Computed values

MgCd2S2Te (space group P3m1, no. 156), (0001) in-plane biaxial strain of +1.5% by HSE06 hybrid DFT -> volume per atom 28.2 A^3/atom
Ti2BN (space group Cmcm, no. 63) by BEEF-vdW -> electronic density of states near the Fermi level (within about 0.2 eV) 0.385 states/eV per atom
Ti2TaCu3 (space group Pmmm, no. 47) by DFT (PBEsol) -> electronic density of states near the Fermi level (within about 0.2 eV) 1.019 states/eV per atom, bulk resistivity × MFP, directional mean 6.080 10⁻¹⁶ Ω m²
stibnite Sb2S3 (space group Pnma), +1% uniaxial strain along [001] by rVV10 -> volume per atom 25.6 A^3/atom; vs measured: unstrained Sb2S3 (Pnma): volume 24.41 Å³/atom (diffraction)
SrSbS2Cl (space group C2/m, no. 12) by r2SCAN+SOC -> calculated minimum direct band gap 1.712 eV
TiSn2S5Se (space group P3m1, no. 156) by MACE-MPA-0+D3(BJ) (machine-learned potential) -> incompressibility 37 GPa
PbMoF6 (space group R-3, no. 148) by DFT (PBEsol) -> enthalpy of formation -2.38 eV atom⁻¹
TlMgInCl6 (space group P312, no. 149) by PET-MAD-S 1.6 (machine-learned potential) -> incompressibility 20 GPa
Ga2AlBSb4 (space group R3m, no. 160) by r2SCAN+D3(BJ) (remark: doubtful: it includes the strain energy of another functional's geometry) -> enthalpy of formation 0.05 eV atom⁻¹
BaZrN2 (space group P4/nmm, no. 129) by r2SCAN meta-GGA -> enthalpy of formation -1.59 eV atom⁻¹
InB3P2Sb2 (space group P-4m2) by r2SCAN meta-GGA -> volume per atom 18.1 A^3/atom
BaMg2P2 (space group I4/mmm, no. 139) by DFT (PBEsol) -> incompressibility 49 GPa